First-principles data

Hg4Zn4Se3S5 in P1 by MACE-MPA-0 (machine-learned potential) => volume 25 Å³/atom
ordered W$_{0.75}$Mo$_{0.25}$C in #38 by DFT-r2SCAN => formation energy from the elements -0.2 eV/atom
IrMg$_2$Si$_2$ in #127 by r2SCAN+SOC => volume 16 Å³/atom
AlGaN$_3$Sc in #44 by DFT-r2SCAN => electron effective mass m* 0.52 m₀
CoGeIrMn in #216, 12 GPa by DFT-PBEsol => magnetization M 1.2 μ_B/atom
Sr2CaAu in P4mm by DFT-r2SCAN => ab-plane electron-phonon resistivity at 300 K 18.86 μΩ cm, e-ph resistivity at 300 K (I ∥ c) 15.14 μΩ cm, λ$_{ep}$ 0.189, electron mean free path (EMFP) at 300 K 13.87 nm
CsLuSe$_2$ in #194, cell parameters taken from CsLuS$_2$ by B3PW91 => calculated band gap 2.8 eV
Na2Li2BaP2 in R-3m by DFT-r2SCAN (remark: without LO-TO splitting) => highest phonon wavenumber at q = 0 (without LO–TO splitting) 353 1/cm
Al$_3$Co$_2$ in #164 by HISS (remark: without LO-TO splitting) => highest phonon wavenumber at q = 0 (without LO–TO splitting) 390 1/cm
Mg3ZnO4 in Cmmm, -2% biaxial strain in the (001) plane by rigid-ion Morse (force field) => strain energy E$_s$ 8.552 meV per atom, average in-plane normal stress (+ tensile, − compressive) -7.479 GPa
Br$_2$CaH$_4$O$_2$ in #12 by DFT-HSE06 => calculated direct band gap 6.235 eV
COZr$_2$ in #123 by rev-vdW-DF2 => frequency of the lowest Γ-point optical mode (negative values denote imaginary frequencies) 184.2 1/cm
Cd2HgSeTe2 in Cm by DFT-HSE06 => formation energy from the elements -0.5 eV/atom
O$_3$SrTi in #148, (10$\bar{1}$0) plane strained biaxially by +1.5% by rigid-ion Morse (force field) => volume 14 Å³/atom [expt.: unstrained O3SrTi (Pm-3m): volume = 11.91 Å³/atom (diffraction)]
BiIn$_4$Sb$_3$ in #215 by DFT-PBEsol => bulk modulus K 41 GPa
Ge$_5$Si in #156 by DFT-r2SCAN => calculated band gap 0.6 eV